Au₆Rb₂SiSn (space group R3m, no. 160) by GGA-PBEsol => spectral reflectance at 589 nm 42.98 %, refractive index at 589 nm 3.010, extinction coefficient k at 589 nm 2.244, extinction coefficient k at 193 nm 1.444
HgAsP (space group P3m1) by PET-OMat-S (machine-learned potential) (remark: doubtful: it relaxed to a cell whose proportions differ from the given one's by over 8%) => bulk modulus B0 14 GPa
Se₅TeTi₂Zr (space group P3m1, no. 156), +3% biaxial strain in the (0001) plane by r2SCAN+rVV10 => cell volume per atom 25 Å³ per atom
cadmium iodide, two-dimensional (2D) nanosheet by WC => electron effective mass 0.48 m_e
O1-nickel dioxide, -3% uniaxial strain along [0001] by optB86b-vdW (remark: doubtful: it relaxed to a cell whose proportions differ from the given one's by over 8%) => theoretical E_gap 0.7 eV
krypton difluoride (space group I4/mmm, no. 139), at 4 GPa by HSE06+D3(BJ) => theoretical E_gap 5.2 eV
C₁₀H₈N₆ (space group P2₁/c, no. 14), +2.25% shear strain between [100] and [010] by HSE06+D3 => theoretical smallest valence-to-conduction band gap at the same k-point 4.309 eV, strain energy Es 0.104 meV atom⁻¹, shear stress 0.145 GPa
In₂S₃Sb₂Te₃ (space group P2/m, no. 10), +3.6% shear strain between [100] and [010] by rev-vdW-DF2 => DOS within ~0.2 eV of EF 0.230 states/eV per atom, strain energy Es 2.740 meV atom⁻¹, shear stress 0.877 GPa
C₃₄H₄₂N₆NiS₄ (space group P-1, no. 2), at 2 GPa by vdW-DF3-opt1 (remark: doubtful: the cell isn't fully relaxed) => cell volume per atom 9 Å³ per atom; vs experiment: C34H42N6NiS4 (P-1) at ambient pressure: volume 10.96 Å³/atom (296 K, diffraction)
H₄SeY₂ (space group R-3m, no. 166) by HSE => theoretical smallest valence-to-conduction band gap at the same k-point 2.187 eV
CTi₃ (space group Pnma, no. 62) by HSE => E_f -0.5 eV/atom
Al₃Cu₇Ru₂ (space group I-4m2, no. 119), +3% biaxial strain in the (001) plane, other dimensions held by BEEF-vdW => total magnetic moment per atom 0.1 μ_B/atom
Cd2NiO3 (space group P-3m1), spins parallel by MS-PBEl => total magnetic moment per atom 0.3 μ_B/atom
Ba₂Cl₂CuO₂ (space group I4/mmm, no. 139), on the lattice of Sr2CuO2Cl2 by r2SCAN+rVV10 => DOS within ~0.2 eV of EF 0.114 states/eV per atom
Cd₂Hg₆S₅Se₃ (space group P3m1, no. 156) by HSE => theoretical smallest valence-to-conduction band gap at the same k-point 0.281 eV
tetragonal CoO₆OsSr₂ by GGA-PBEsol => bulk modulus B0 159 GPa
MoPt₃S₈ (space group C2/m, no. 12) by rVV10 (remark: not the ground state) => cell volume per atom 19 Å³ per atom
InAl4PSb4 (space group I-4), at 1 GPa by BLYP+D3 => electron effective mass 0.08 m_e
perovskite calcium titanate (space group Pnma, no. 62) by PET-OMat-S (machine-learned potential) => cell volume per atom 11 Å³ per atom; vs experiment: volume 11.18 Å³/atom (diffraction)
Ce₂Cl₂Ge (space group P-3m1, no. 164), at 8 GPa by PBEsol+SOC => DOS within ~0.2 eV of EF 2.804 states/eV per atom, maximum spin magnetic moment on a single atom 0.696 μB, largest single-atom μ_orb (magnitude) 0.661 μB
Pb2AlNbO6 (space group Fm-3m) by SevenNet-l3i5 (machine-learned potential) => E_f -2.1 eV/atom
Bi2S2Se (space group R-3m) by r2SCAN+D3(BJ) => cell volume per atom 27 Å³ per atom
Co₃O₁₂SrV₄ (space group Im-3, no. 204) by r²SCAN => E_f -2.3 eV/atom
silver thiophosphate (space group Pmn2₁, no. 31), +4.5% shear strain between [001] and [010] by r²SCAN => electron effective mass 0.25 m_e
In₂PbRb₂Sn (space group P4mm, no. 99) by MACE-MPA-0 (machine-learned potential) => cell volume per atom 38 Å³ per atom
Se₂Te₄VW₂ (space group P3m1, no. 156) by PBEsol+SOC => maximum spin magnetic moment on a single atom 0.901 μB, largest single-atom μ_orb (magnitude) 0.009 μB
tin selenide (space group I4/m, no. 87), +0.8% biaxial strain in the (001) plane by HSE => cell volume per atom 35 Å³ per atom; vs experiment: unstrained SnSe (Fm-3m): volume 27.27 Å³/atom (diffraction)
Cs3RbOI2 (space group Immm), +1% biaxial strain in the (001) plane by r²SCAN => strain energy Es 0.626 meV atom⁻¹, mean in-plane normal stress in the tension-positive convention 0.251 GPa
Nb₁₅V (space group Cmmm, no. 65) by r²SCAN => maximum first-shell V–neighbour separation r_max 2.841 Å
BPt₂ (space group P4/mmm, no. 123) by LDA (remark: doubtful: it includes the strain energy of another functional's geometry) => E_f -0.1 eV/atom
FePtPd3Ir3 (space group Pmm2) by vdW-DF-cx => total magnetic moment per atom 0.4 μ_B/atom
As₂La₈S₃Sb₂Se (space group C2/m, no. 12) by GGA-PBEsol => E_f -1.8 eV/atom